Simulation summary

When V$_{K}$[0] (site 1 of 2) in K$_{3}$CoN$_{6}$O$_{12}$ (space group Fm-3) (44-atom cell) is calculated with DFT (r2SCAN), the total spin moment per cell is 1 Bohr magnetons and the maximum atom-resolved spin moment is 0.080 Bohr magnetons. When v$_{W}$[0] (site 4 of 4) in V$_{5}$W$_{11}$ (space group P4/mmm) (32-atom cell) is calculated with DFT (r2SCAN), the average outward relaxation of the first-neighbor shell around the defect is -0.046 Å and the largest atomic shift in the host crystal is 0.061 Å. We ran DFT (r2SCAN) on TaNi$_{2}$Al$_{3}$ (space group P4/mmm) and found that its D(E) averaged from about 0.2 eV below to about 0.2 eV above E$_{F}$ is 0.378 states/eV per atom. When a tetragonal CsAgCl$_{2}$(100) slab (12.4 Å film) is calculated with HSEsol, the E$_{vac}$ − E$_{CBM}$ is 2.6 eV. We ran hybrid DFT (HSE06) on a TiW$_{4}$(101) slab (space group I4/m) (8.6 Å film) (remark: doubtful: it includes the strain energy of another functional's geometry) and found that its surface energy is 3.8 J/m². When Ta2WVS8 (space group No. 187) is calculated with r²SCAN+D3(BJ), the spin polarization ratio near the Fermi energy is -15.59 % and the maximum atom-resolved spin moment is 1.004 Bohr magnetons. We ran PBEsol+DMFT on Sc$_{Mn}$ in MnGaGe (space group P4/nmm) (1 in 8) and found that its largest paramagnetic-state d-shell local moment at long times is 2.051 Bohr magnetons and its largest instantaneous d-shell moment m$_{inst}$ is 2.661 Bohr magnetons. When a neutral Br vacancy (next to 2 Ca and 1 Hg) in Ca2HgBr6 (space group C2/m) (27-atom cell) is calculated with RS-DDH (remark: doubtful), the computed largest gap near E$_{F}$ is 1.623 eV, the computed energy separation between the highest filled and lowest empty states is 1.623 eV, the total spin moment per cell is 1 Bohr magnetons and the maximum atom-resolved spin moment is 0.365 Bohr magnetons. We ran r²SCANh on Ga$_{4}$Al$_{3}$N$_{3}$P$_{4}$ (space group Cm) and found that its computed energy separation between the highest filled and lowest empty states is 0.035 eV. We ran PBE0 on V$_{Cl}$[0] (site 1 of 2) in Ag$_{2}$PbSnCl$_{6}$ (space group R3) (30-atom cell) and found that its computed energy separation between the highest filled and lowest empty states is 1.636 eV, its total spin moment per cell is 1 Bohr magnetons and its maximum atom-resolved spin moment is 0.124 Bohr magnetons. We ran DFT (PBEsol) on Sc$_{2}$CrReCSi$_{2}$ (space group P1) and found that its density is 6.459 g/cm^3, its mean nearest-neighbour distance is 2.164 Å and its mean nearest-neighbour (NN) separation for rhenium is 1.946 Å. We ran hybrid DFT (HSE06) on V$_{Ag}$[0] (9-fold site) in Mg$_{6}$YAg$_{4}$ (space group P-6m2) (33-atom cell, from the pure elements) (remark: doubtful: it includes the strain energy of another functional's geometry) and found that its E$_{f}$ is 0.4 eV. When P substituting for O in PuOF (space group P4/nmm) (1 in 8) is calculated with LDA+U, the total spin moment per cell is 39 Bohr magnetons and the maximum atom-resolved spin moment is 4.299 Bohr magnetons. We ran SevenNet-l3i5 (machine-learned potential) on the (010) surface of ScNb2O6 (space group P21/c) (9.5 Å film) and found that its surface energy is 0.8 J/m². We ran DFT (r2SCAN) on V$_{O}$[0] (site 2 of 2) in BaO$_{2}$ (space group Cmce) (24-atom cell, O-rich) and found that its E$_{f}$ is 0.9 eV. When V$_{Sc}$[0] in Sc$_{2}$Ga$_{5}$Al (space group Pbam) (32-atom cell) is calculated with N12, the D(E) averaged from about 0.4 eV below to about 0.4 eV above E$_{F}$ is 0.375 states/eV per atom. We ran hybrid DFT (HSE06) on an Y$_{2}$PdGa$_{2}$(010) slab (space group C2/m) (8.6 Å film) and found that its workfunction is 3.5 eV. When Ga$_{Si}$ (site 2 of 2) in Co$_{6}$Hf$_{2}$ZrSi$_{6}$ (space group Fmmm) (1 in 18) is calculated with r²SCAN+rVV10, the D(E) averaged from about 0.4 eV below to about 0.4 eV above E$_{F}$ is 0.479 states/eV per atom. When a neutral Se vacancy (next to 2 Hf and 1 Sn) in a sheet of HfSn2S2Se4 (27-atom cell) is calculated with hybrid DFT (HSE06), the thickness between the outermost atoms is 3.329 Å, the average outward relaxation of the first-neighbor shell around the defect is 0.147 Å and the largest atomic shift in the host crystal is 0.516 Å. When N$_{O}$ in BaPtBiO$_{6}$ (space group P312) (1 in 18) is calculated with DFT (PBEsol), the D(E) averaged from about 0.4 eV below to about 0.4 eV above E$_{F}$ is 0.549 states/eV per atom. When Au$_{9}$In$_{3}$Bi$_{2}$Sb (space group R3) is calculated with vdW-DF3-opt2 (remark: doubtful: it includes the strain energy of another functional's geometry), the excess enthalpy over a mechanical mixture of P3m1 Au$_{3}$InBi and P3m1 Au$_{3}$InSb is -1.284 meV atom⁻¹. When AgBO$_{2}$ (space group C2/c) is calculated with HSE12, the computed smallest direct gap is 3.727 eV. We ran SevenNet-l3i5 (machine-learned potential) on SrAl$_{2}$Ge$_{2}$O$_{8}$ (space group P-3) and found that its bulk modulus K is 81 GPa. When Co2In2SnSb (space group Cm) is calculated with r²SCAN-L, the D(E) averaged from about 0.4 eV below to about 0.4 eV above E$_{F}$ is 0.712 states/eV per atom. We ran DFT (PBEsol) on stannite Zn$_{2}$CuGaS$_{4}$ and found that its density is 4.339 g/cm^3, its mean nearest-neighbour distance is 2.289 Å, its unit-cell parameter a is 5.324 Å, its c-axis lattice parameter is 10.59 Å and its mean interatomic distance between zinc and its 4 nearest neighbouring atoms is 2.319 Å. Measurements on Zn2CuGaS4 (I-42m) find a = 5.363, c = 10.587 Å (299 K, diffraction). We ran DFT (PBEsol) on Ga substituting for In (next to 3 Bi, 6 In and 3 Sn) in In3SnBi (space group C2/m) (1 in 18) (remark: doubtful: the k-mesh, or the interpolation on it, may be too coarse) and found that its unit-cell parameter a is 10.73 Å, its b-axis length is 4.623 Å and its c-axis lattice parameter is 10.82 Å. When the (100) surface of MnFe2Ni3 (space group C2/m) (11.1 Å film) is calculated with DFT (PBEsol) (remark: doubtful: the cells may be in different spin or electronic states, so their differences needn't come from the stated change), the spin polarization ratio near the Fermi energy is -26.65 % and the maximum atom-resolved spin moment is 2.775 Bohr magnetons. When In$_{Pd}$[0] (site 1 of 5) in MgPd$_{14}$In (space group P4/mmm) (32-atom cell, from the pure elements) is calculated with PET-OMat-S (machine-learned potential), the E$_{f}$ is -1.7 eV. When hexagonal TaSi$_{2}$ is calculated with DFT (r2SCAN), the unit-cell parameter a is 4.779 Å and the c-axis lattice parameter is 6.555 Å. In experiments on it, a = 4.784, c = 6.568 Å. We ran DFT (PBEsol) on the (101) surface of Ta5W4Al (space group P4/mmm) (9.6 Å film) and found that its surface energy is 3.5 J/m². We ran DFT (PBEsol) on ZnCdV$_{2}$O$_{7}$ (space group C2) and found that its average high-frequency dielectric constant is 5.045 and its static refractive index n(0) averaged over directions is 2.246. We ran r²SCAN+SOC on a Zr$_{2}$AuAg(110) slab (space group P4mm) (7.4 Å film) and found that its workfunction is 4.1 eV.